When Na2LaCeSe4 in P2/m is calculated with HSE06, the calculated minimum vertical gap between the valence and conduction bands is 2.86 eV.
We ran r2SCAN+U on Fe5O4F8 in Cmmm and found that its calculated minimum vertical gap between the valence and conduction bands is 1.45 eV.
When TlPd₂S₃ in P-3m1 is calculated with HSE06, the calculated minimum vertical gap between the valence and conduction bands is 1.11 eV, the calculated SOC-corrected band gap is 1.05 eV and the calculated Eg^dir (with SOC) is 1.06 eV.
When lutetium aluminum garnet (LuAG) is calculated with HSE06, the calculated minimum vertical gap between the valence and conduction bands is 6.65 eV and the calculated SOC-corrected band gap is 6.53 eV. Experimentally, it has a band gap of 7.0 eV (garnet) and an optical gap of 7.5 eV (garnet, Ce3+-activated phosphor host).
We ran r2SCAN+rVV10 on C₁₁H₁₃NO₃ in P-1 and found that its calculated minimum vertical gap between the valence and conduction bands is 3.19 eV.
We ran HSE06 on MnSe₂O₅ in C2/c and found that its calculated minimum vertical gap between the valence and conduction bands is 3.77 eV.
We ran HSE06 on CuU₃O₁₀ in P-1 and found that its calculated minimum vertical gap between the valence and conduction bands is 3.25 eV and its calculated SOC-corrected band gap is 3.08 eV.
We ran HSE06 on CoSb(PO4)2 in P-1 and found that its calculated minimum vertical gap between the valence and conduction bands is 3.15 eV and its calculated SOC-corrected band gap is 3.05 eV.
When perovskite LiEuH₃ is calculated with HSE06, the calculated minimum vertical gap between the valence and conduction bands is 1.62 eV.
When Se in C2/m is calculated with HSE06, the calculated minimum vertical gap between the valence and conduction bands is 1.14 eV and the calculated SOC-corrected band gap is 0.81 eV. As measured, Se (P3221) has a smallest direct gap of 1.95 eV (at an unstated temperature). As measured, Se (trigonal) has a band gap of 1.8 eV (300 K, direct).
When BaGe₂Br₆ in C2/m is calculated with r2SCAN+rVV10, the calculated minimum vertical gap between the valence and conduction bands is 2.24 eV.
We ran HSE06 on molybdenum sulfide selenide in P-6m2 and found that its calculated minimum vertical gap between the valence and conduction bands is 1.10 eV and its calculated SOC-corrected band gap is 0.98 eV. Experimentally, MoSeS (Janus 1H monolayer, P3m1) has an optical gap of 1.75 eV (monolayer, 77 K, photoluminescence).